[r2SCAN+D4] A15 Nb3Au: spin moment per Nb atom = 0.13 μ_B
[PBE+U] monoclinic LaVO4 (remark: the highest of several in any direction): ν_LO(Γ) = 904 cm⁻¹
[r2SCAN+rVV10] bromellite (BeO): longitudinal sound speed c_l = 12.2 km/s, S-wave velocity V_S = 7.41 km/s, θ_Debye = 1284 K; vs observed: longitudinal speed of sound 12.4 km/s, transverse speed of sound 7.35 km/s (ZnO structure, polycrystal), Debye temperature 1173 K (approximate)
[PBE0] scheelite-type CaMoO4 (I41/a), on the r2SCAN structure: calculated VBM–CBM gap = 5.66 eV; vs observed: band gap 4.5 eV (tetragonal scheelite, single crystal, optical absorption)
[vdW-DF2] tetragonal TiBe12: isotropic modulus of rigidity = 133 GPa, Young's modulus of a randomly oriented polycrystal = 297 GPa, Poisson coefficient ν in the isotropic approximation = 0.117, c11 = 355 GPa, c12 = 3.8 GPa, c13 = 36.9 GPa; vs observed: shear modulus 128 GPa (D2b), Young's modulus 282 GPa (D2b), Poisson's ratio 0.099 (D2b)
[BEEF-vdW] W: lattice parameter a = 3.185 Å; vs observed: a = 3.16 Å (bcc, pyrolytic deposit)
[revPBE] ErAu (Pm-3m): lattice parameter a = 3.594 Å; vs observed: a = 3.535 Å (CsCl type, 298 K)
[r²SCAN] Ag2GeS3 (Cmc21): lattice parameter a = 11.808 Å, lattice parameter b = 7.053 Å, length of lattice vector c = 6.448 Å; vs observed: a = 11.791, b = 7.079, c = 6.344 Å (diffraction, on the paper's own axes)
[r2SCAN+D3] monoclinic ZrO2: volume per atom = 11.7 Å³ per atom; vs observed: volume 11.74 Å³/atom (diffraction)
[LDA] CsTmZnTe3 (Cmcm): lattice parameter a = 4.257 Å, lattice parameter b = 16.357 Å, length of lattice vector c = 11.253 Å; vs observed: a = 4.347, b = 16.712, c = 11.516 Å (153 K, diffraction, on the paper's own axes)
[MS2] Cs3Sb2Br9 (P-3m1): lattice parameter a = 7.994 Å, length of lattice vector c = 9.796 Å; vs observed: a = 7.902, c = 9.712 Å (layered vacancy-ordered perovskite, 300 K, powder XRD)
[BEEF-vdW] RbCuZrS3 (Cmcm): calculated VBM–CBM gap = 0.73 eV; vs observed: band gap 1.44 eV (diffuse reflectance)
[PBE0] Ga2SnGeS6 (Fdd2), after r2SCAN+rVV10 structural relaxation: calculated VBM–CBM gap = 2.90 eV
[BLYP] Ce7Ni3 (P63mc): spin moment per Ce atom = 0.60 μ_B
[PBE+D3] cotunnite-type BaH2: lattice parameter a = 6.700 Å, lattice parameter b = 4.118 Å, length of lattice vector c = 7.761 Å; vs observed: a = 6.792, b = 4.168, c = 7.858 Å (diffraction, on the paper's own axes)
[vdW-DF3-opt2] HfPtSn (F-43m): formation energy from the elements = -0.96 eV per atom